First-principles data

| crystal | space group | case | functional | remark | highest optical phonon frequency at Γ [1/cm] | lab value |
|---|---|---|---|---|---|---|
| monoclinic Ti₂SiGe | C2/m, No. 12 | +2% biaxial strain parallel to (001), zero out-of-plane strain | r²SCAN | without LO-TO splitting | 324 | - |
| trigonal Zn₃SeTe₂ | P3m1, No. 156 | - | Stillinger-Weber (force field) | without LO-TO splitting | 310 | - |
| orthorhombic Ni₆CoMn | Pmm2, No. 25 | - | MEAM (force field) | without LO-TO splitting | 296 | - |
| orthorhombic Sc₂LaF₉ | Cmmm, No. 65 | - | PBEsol | without LO-TO splitting | 603 | - |
| ferroelectric TaLiO₃ | R3c, No. 161 | +1.2% (0001) biaxial strain | PBEsol | without LO-TO splitting | 900 | - |
| cubic Si | Ia-3, No. 206 | +2% biaxial strain parallel to (001), zero out-of-plane strain | PBE | without LO-TO splitting | 423 | unstrained Si (diamond, Fd-3m): highest zone-centre phonon 15.56 THz, or 519 cm⁻¹ (Raman spectroscopy) |
| A15 AuZr₃ | - | - | PBEsol | without LO-TO splitting | 242 | - |
| tetragonal YInSc₂N₄ | P4/mmm, No. 123 | - | SevenNet-0 (machine-learned potential) | without LO-TO splitting | 536 | - |
| TiSiN2O | Cc | +0.5% uniaxial strain along [001] | SevenNet-0 (machine-learned potential) | without LO-TO splitting | 901 | - |
| orthorhombic GaIn₂P₃ | Imm2, No. 44 | under +2.25% shear between [010] and [001] | r²SCAN | without LO-TO splitting | 366 | - |
| cubic perovskite TiSrO₃ | - | +1% [111] uniaxial strain | LDA | without LO-TO splitting | 557 | unstrained TiSrO3 (cubic perovskite, Pm-3m): highest zone-centre phonon 544 cm⁻¹ (single crystal, 300 K, infrared ellipsometry) |
| tetragonal Gd₂O₂Te | I4/mmm, No. 139 | - | SevenNet-l3i5+D3(BJ) (machine-learned potential) | without LO-TO splitting | 486 | - |
| tetragonal Al₇Cu₃Co₂Ru₂ | P4mm, No. 99 | - | PET-OMat-S (machine-learned potential) | without LO-TO splitting | 382 | - |
| MgZnTe2 | P-4m2 | - | PBEsol | without LO-TO splitting | 275 | - |
| MoS₂ | - | atomically thin sheet | PBE | without LO-TO splitting | 458 | - |
| PtPb3P2 | P1 | - | PET-OMat-S (machine-learned potential) | without LO-TO splitting | 308 | - |
| rhombohedral TaNaS₃ | R3c, No. 161 | - | PBEsol | without LO-TO splitting | 474 | - |
| wurtzite AlAs | - | -2% (10-10) biaxial strain | GFN1-xTB (tight binding) | without LO-TO splitting | 366 | unstrained AlAs (zinc blende, F-43m): highest zone-centre phonon 363 cm⁻¹ (Raman) |
| rock-salt BaSe | - | - | PBE | without LO-TO splitting | 99 | highest zone-centre phonon 100 cm⁻¹ (infrared reflection TO mode) |
| hexagonal-diamond Ge | - | -2.4% (0001) biaxial strain | GFN1-xTB (tight binding) | without LO-TO splitting | 250 | unstrained Ge (4-layer polytype, P63/mmc): highest zone-centre phonon 299 cm⁻¹ (powder, Raman) |
| wurtzite InSb | - | -0.5% (0001) biaxial strain | LDA | without LO-TO splitting | 187 | unstrained InSb (zincblende, F-43m): highest zone-centre phonon 179.6 cm⁻¹ (300 K, polarized micro-Raman) |
| InS | - | sheet | optB88-vdW | without LO-TO splitting | 279 | - |
| sphalerite ZnTe | - | +2.4% biaxial strain parallel to (001), zero out-of-plane strain | PBE | without LO-TO splitting | 155 | unstrained ZnTe (zinc blende, F-43m): highest zone-centre phonon 177 cm⁻¹ (single crystal, 300 K, off-resonance Raman) |
| cubic AlN | F-43m, No. 216 | -0.8% (001) biaxial strain | r²SCAN | without LO-TO splitting | 676 | AlN (F-43m): highest zone-centre phonon 646 cm⁻¹ (film, infrared spectroscopic ellipsometry) |
| trigonal SiGe | P3m1, No. 156 | - | LDA | without LO-TO splitting | 490 | Si0.5Ge0.5 (diamond-type random alloy, Fd-3m): highest zone-centre phonon 490 cm⁻¹ (film, 300 K, Raman scattering) |
| cubic Ag₂Mg | Fd-3m, No. 227 | using the MgCu₂ cell parameters | rVV10 | without LO-TO splitting | 452 | - |
| cubic RuSi₂ | Fm-3m, No. 225 | - | r²SCAN | without LO-TO splitting | 263 | - |
| monoclinic Ga₇BN₈ | Pm, No. 6 | - | PBEsol | without LO-TO splitting | 785 | - |
| trigonal Cd₂SeTe | P3m1, No. 156 | +3% (0001) biaxial strain | PBE+D3 | without LO-TO splitting | 170 | - |
| monoclinic Ge₃Si | C2/m, No. 12 | +3% [001] uniaxial strain | PBE | without LO-TO splitting | 435 | - |
| monoclinic Ga₅In₃TeSe₇ | Cm, No. 8 | - | MACE-MPA-0+D3(BJ) (machine-learned potential) | without LO-TO splitting | 283 | - |
| tetragonal SiO₂ | I-42d, No. 122 | - | PBE | without LO-TO splitting | 1087 | SiO2 (P42/mnm): highest zone-centre phonon 966.2 cm⁻¹ (Raman) |